At the BLYP level, MgZn3O4 (space group Pm) shows a volume of 12.7 A^3/atom.

At the DFT (PBE) level, orthorhombic MnO₄V (space group Cmmm, #65) (+1% biaxial strain in the (001) plane) shows a volume of 9.9 A^3/atom.

According to PET-MAD-S 1.6 (machine-learned potential), tetragonal V₂H (divanadium hydride) (space group I4₁/amd, #141) (-2% biaxial strain in the (100) plane) has a volume of 9.3 A^3/atom.

At the PBE+D3(BJ) level, tetragonal CuO₂Sn (space group P4mm, #99) shows a volume of 15.1 A^3/atom.

At the GFN1-xTB (tight binding) level, rhombohedral ordered CoGe₀.₂₅Si₀.₇₅ (space group R3, #146) (-1% biaxial strain in the (10-10) plane) shows a volume of 11.5 A^3/atom.

At the DFT (PBEsol) level, hexagonal O₄SnTi (space group P6₃, #173) shows a volume of 24.8 A^3/atom.

According to DFT (PBE), monoclinic O₄TiW (space group C2/m, #12) (-0.5% biaxial strain in the (001) plane) has a volume of 11.8 A^3/atom.

According to GFN1-xTB (tight binding), trigonal NbSSe (space group P-3m1, #164) has a volume of 16.6 A^3/atom.

According to PBE+D3(BJ), trigonal ordered Ga₀.₅Al₀.₅P₀.₅Sb₀.₅ (space group P3m1, #156) (+3% biaxial strain in the (0001) plane) has a volume of 25.7 A^3/atom.

At the GFN1-xTB (tight binding) level, orthorhombic SiC (silicon carbide) (space group Imm2, #44) (-1.5% biaxial strain in the (001) plane) shows a volume of 11.5 A^3/atom. In experiments on unstrained SiC (R3m), the volume is 10.34 Å³/atom (diffraction).

At the DFT (LDA) level, rhombohedral AlN₂Nb (space group R-3m, #166) shows a volume of 9.2 A^3/atom.

At the PBE+D3(BJ) level, BiSb3Se4Te2 (space group Pm) (+1.6% biaxial strain in the (001) plane) shows a volume of 28.8 A^3/atom.